First-principles data

compound  space group  case  method  remark  result  experiment
Ti3Co13  P-6m2, #187  pressure: 8 GPa  DFT-r2SCAN  doubtful  calculated band gap 0.00 eV  -
CdTiN2  P3m1  on the lattice of ZnTiN2  r2SCAN+rVV10  -  hole mass (harmonic mean over directions) 0.427 m_e  -
Zn3FeS4  I-42m, #121  -  DFT-HSE06  -  largest spin moment on one atom 3.454 μB  -
Pt5CoCu4Bi2  Cm, #8  -  DFT-r2SCAN  -  density of states within about 0.4 eV of the Fermi level 0.415 states/eV per atom; spin polarisation near the Fermi level -12.14 %; largest spin moment on one atom 2.146 μB  -
CoNi4Si10  C2/m, #12  uniaxially strained by -3% along [001], zero transverse strain  DFT-PBEsol  -  density of states within about 0.4 eV of the Fermi level 0.226 states/eV per atom; energy relative to the unstrained cell 11.95 meV/atom; uniaxial stress, positive in tension -10.12 GPa  -
K4Sn4As2SbP  Cm, #8  in the K4Pb4As2SbP lattice  DFT-PBEsol  -  hole mass (harmonic mean over directions) 0.369 m_e  -
Ta2Ni5Pd5  Pmmm, #47  -  revTPSS  -  calculated band gap 0.00 eV  -
fluorite CaF2  -  -1.5% biaxial strain parallel to (110)  DFT-HSE06  -  calculated smallest direct gap 9.660 eV; hole mass (harmonic mean over directions) 1.852 m_e; energy relative to the unstrained cell 2.891 meV/atom; mean in-plane stress, positive in tension -2.318 GPa  unstrained CaF2 (Fm-3m): smallest direct gap = 12.1 eV (far-UV reflectance)
Na2HgSnCl6  R3, #146  -  DFT-PBEsol  -  hole mass (harmonic mean over directions) 1.168 m_e  -
CrPd3  I4/mmm, #139  -2.4% biaxial strain parallel to (001)  PBEsol+SOC  -  calculated band gap 0.00 eV  -
C6H4N2O4  P21/c  at 1.5 GPa  rVV10  doubtful  hole mass (harmonic mean over directions) 2.884 m_e  -
Sn6CuTe2  P-62m, #189  -  DFT-PBEsol  -  density of states within about 0.2 eV of the Fermi level 0.483 states/eV per atom  -
LaCo2Zn2  I4/mmm  -  DFT-PBEsol  -  lowest optical phonon at the zone centre (negative if imaginary) 88.34 cm⁻¹  -
FePt3Ni12  P4/mmm, #123  -  MACE-MPA-0 (machine-learned potential)  without LO-TO splitting  highest zone-center phonon frequency 251 cm⁻¹  -
Cr2CN  Ama2, #40  -  DFT-PBEsol  -  volume 8.0 Å³ per atom  -
MgAg2SiSSe3  Cm  -  DFT-PBEsol  -  formation energy -0.51 eV per atom  -